Formula	Space group	Case	Theory	Result	observed
orthorhombic K$_3$SbS$_4$	-	-	DFT-HSE06	calculated VBM–CBM gap 3.39 eV	-
Ni3GeTe2	P63/mmc	-	r²SCAN+rVV10	shear modulus G 23 GPa; E-modulus 62 GPa	-
Ti$_3$Si$_2$	P4/mbm	(111) slab	DFT-r2SCAN	surface energy 2.26 J m⁻²	-
InZn$_3$AgS$_5$	P2$_1$	elements: metals	DFT-r2SCAN	lowest energy change on exchanging the positions of two dissimilar atoms 0.24 eV	-
Ni$_2$PbF$_6$	P$\bar{3}$1m	-	r²SCAN+U	volumetric mass density 5.72 g/cm^3; energy relative to the most stable decomposition products 16 meV/atom	-
GdK$_3$I$_3$Cl$_3$	R3	-	r²SCAN+rVV10	formation energy -2.02 eV atom⁻¹	-
Zn$_7$CaO$_8$	P3m1	-	DFT-HSE06	calculated VBM–CBM gap 2.82 eV	-
Mg2HgCdS4	P-4m2	-	DFT-HSE06	calculated minimum vertical gap between the valence and conduction bands 2.54 eV	-
AgNaTe	Pnma	(011) slab	r²SCAN+rVV10	surface energy 0.48 J m⁻²	-
MgSiAsP	I2$_1$2$_1$2$_1$	(012) slab	DFT-r2SCAN	surface energy 0.82 J m⁻²	-
PN$_5$S$_3$F$_2$	R3m	-	DFT-r2SCAN	high-frequency dielectric constant ε$_∞$ (r2SCAN) 3.06	-
Al$_2$GeO$_5$	Cmcm	-	a search for hops corrected in HSE06 (with a learned potential, which alone relaxed some or all structures)	HSE06 diffusion barrier for interstitial copper along the most favourable path 1.072 eV	-
Ca15HgAl24O52	R3m	-	DFT-r2SCAN	net magnetic moment μ 0.00 μB/atom	-
Ca$_2$SrP$_2$	P$\bar{3}$m1	-	DFT-HSE06	calculated VBM–CBM gap 2.33 eV	-
rhombohedral NbLiO$_3$	R3c	-	DFT-HSE06	calculated minimum vertical gap between the valence and conduction bands 5.11 eV	smallest direct gap 4.12 eV (optical absorption)
Nd2RhSi3	P6/mmm	-	r²SCAN+rVV10	average volume per atom 20.5 Å³ per atom	-